Within GFN1-xTB (tight binding), 1T-WS2 (space group P-3m1) (at 1 GPa) is found to have a density of states within about 0.2 eV of the Fermi level of 0.368 states/eV per atom, a mean Fermi velocity of 4.481 10⁵ m/s and an enthalpy relative to the trigonal prismatic (2H) structure of 257.0 meV/atom.

Within PBE+SOC, ZrS (space group P4/nmm) is found to have a density of states within about 0.2 eV of the Fermi level of 0.622 states/eV per atom and a mean Fermi velocity of 5.360 10⁵ m/s.

Within GGA-PBEsol, ordered Sr5Ge1.5Si1.5 (space group F222) (+1.5% biaxial strain in the (100) plane) is found to have a volume of 32.1 Å³/atom.

Within LDA, ordered Sn0.5Si0.5C (space group P63mc) (+0.75% uniaxial strain along [11-20]) is found to have a calculated smallest direct gap of 2.396 eV.

ordered FeS0.25Te0.75 (space group I4mm) (at 3 GPa) was studied in PBE+D3(BJ), where its change in volume equals -4.935 %.

CaLu2S4 (space group Fd-3m) was studied in GGA-PBE, where its volume equals 26.0 Å³/atom. In the lab, CaLu2S4 (Pnma) shows a volume of 22.62 Å³/atom (diffraction).

Within LDA, HfSnS4 (space group P-3m1) is found to have a calculated band gap of 0.73 eV.

Within PET-OMat-S (machine-learned potential), Sr2CrN3 (space group P-1) (at 12 GPa) is found to have a volume of 14.2 Å³/atom. When Sr2CrN3 (P-1) at ambient pressure is measured, the volume is 15.60 Å³/atom (173 K, diffraction).

face-centered cubic Au was studied in r²SCAN (remark: doubtful), where its shear modulus (Hill average) equals 20.77 GPa, its Young's modulus (Hill average) equals 59.64 GPa, its Poisson's ratio (Hill average) equals 0.436, its longitudinal speed of sound in a polycrystal equals 3.149 km/s, its transverse speed of sound in a polycrystal equals 1.063 km/s and its elastic Debye temperature equals 137.9 K. Experimentally, it has a shear modulus of 28.2 GPa (polycrystal), a Young's modulus of 78.5 GPa (fcc), a Poisson's ratio of 0.44 (polycrystal, 295 K), a longitudinal speed of sound of 3.2 km/s, a transverse speed of sound of 1.2 km/s (approximate) and a Debye temperature of 165 K (fcc).

TiSrO3 (space group Amm2) (+3% uniaxial strain along [001]) was studied in LDA (remark: doubtful), where its energy relative to the unstrained cell equals 8.386 meV/atom and its uniaxial stress, positive in tension equals 7.230 GPa.

Within GGA-PBE, Ni4GeSi3 (space group Pm) (at 8 GPa) is found to have a longest distance from Si to its first shell of neighbours of 2.691 Å and a change in volume of -4.505 %.

B2 CdNd (+2% biaxial strain in the (110) plane) was studied in GGA-PBEsol, where its calculated band gap equals 0.00 eV.

Within GGA-PBEsol, ordered KTa0.5Nb0.5O3 (space group Fm-3m) is found to have a transverse speed of sound in a polycrystal of 4.595 km/s and an elastic Debye temperature of 650.4 K.

Within GGA-PBEsol, CuMgO2 (space group P-6m2) is found to have a density of 4.609 g/cm³, a mean distance to the nearest neighbour of 2.015 Å, a lattice constant a of 3.490 Å, a lattice constant c of 4.095 Å and a mean distance from the Cu site to its 5 nearest neighbours of 2.028 Å.

In8CuAg3 (space group C222) (-1.5% biaxial strain in the (001) plane) was studied in GGA-PBE, where its volume equals 22.1 Å³/atom.

FeVO2F2 (space group Pmc21) was studied in PBE+U, where its volume equals 11.5 Å³/atom.

ordered In0.5Ga0.5As0.5Sb0.5 (space group R3m) was studied in GGA-PBEsol, where its density of states within about 0.2 eV of the Fermi level equals 0.110 states/eV per atom.

Within WC, orthorhombic ScGdO3 (+3% uniaxial strain along [100]) is found to have a net moment of 1.40 μB/atom.

Within GGA-PBE, ordered Mg0.4Cd0.2Hg0.4Te (space group I-4m2) (+3% biaxial strain in the (110) plane) is found to have a calculated smallest direct gap of 0.478 eV.

Within r²SCAN, ε-TiH2 (+0.8% biaxial strain in the (001) plane) is found to have a density of states within about 0.2 eV of the Fermi level of 0.290 states/eV per atom, a mean Fermi velocity of 3.091 10⁵ m/s, an energy relative to the unstrained cell of 0.422 meV/atom and a mean in-plane stress, positive in tension of 1.727 GPa.

Within LDA, RuTaS4 (space group P21/c) (at 5 GPa) is found to have a density of states within about 0.4 eV of the Fermi level of 0.492 states/eV per atom.

Within GGA-PBEsol, ordered Ba0.5Ca0.5ZrO3 (space group Amm2) is found to have a density of 5.284 g/cm³, a mean distance to the nearest neighbour of 2.144 Å, a lattice constant a of 8.256 Å, a lattice constant b of 5.833 Å, a lattice constant c of 5.950 Å and a mean distance from the Ca site to its 12 nearest neighbours of 2.908 Å.

4H-C (+1.6% uniaxial strain along [0001]) was studied in GGA-PBEsol, where its static permittivity equals 5.9. Measurements on unstrained C (diamond, Fd-3m) find a static permittivity of 5.7 (CVD).

Within PET-OMat-S+D3(BJ) (machine-learned potential), SnZrS3Se (space group P3m1) is found to have an energy of formation of -1.02 eV/atom.